Simulation summary

Tl2CdAs2Te5 [#156] | HSE06 with spin-orbit coupling | HSE06 band gap including spin-orbit coupling 0.24 eV | VB-edge spin splitting Δv from HSE06 83 meV | spin splitting at the bottom of the conduction band with the HSE06 hybrid functional 30 meV | Rashba parameter at the conduction band minimum (HSE06) 1.21 eV Å | single-axis share of the spin texture at the conduction band minimum in HSE06 50 % | overall weight of one spin axis in the CB-edge spin texture with the HSE06 hybrid functional 50 %
CsAlO2 [#71] | DFT-r2SCAN (remark: without LO-TO splitting) | highest optical phonon frequency at Γ 857 cm^-1
LuTe [#187] | r2SCAN+rVV10 | mean atomic volume 27 Å³ per atom; vs experiment: LuTe (Fm-3m): volume = 26.48 Å³/atom (diffraction)
TlPb2BiTe4 [#12] | r2SCAN+rVV10 | minimum optical vibrational frequency 35 cm^-1 | ω_max(Γ) with LO–TO splitting 121 cm^-1
Sc2PCl2 [P-3m1] | r2SCAN+rVV10 | calculated density 3.01 g cm⁻³ | E_hull (compound itself excluded from the hull) -53 meV/atom | crystal binding energy relative to isolated atoms 5.08 eV/atom | total DOS at the Fermi energy 0.28 per eV per atom
Ca2Pd2Sn [#43] | DFT-r2SCAN | calculated density 5.90 g cm⁻³ | E_hull (compound itself excluded from the hull) -5 meV/atom | crystal binding energy relative to isolated atoms 3.94 eV/atom | total DOS at the Fermi energy 0.204 per eV per atom
AuAlSiSe4 [#82] | DFT-HSE06 | computed band-gap energy 2.4 eV
AcCuO3 [#221] | DFT-PBEsol | calculated density 9.56 g cm⁻³ | total DOS at the Fermi energy 0.24 per eV per atom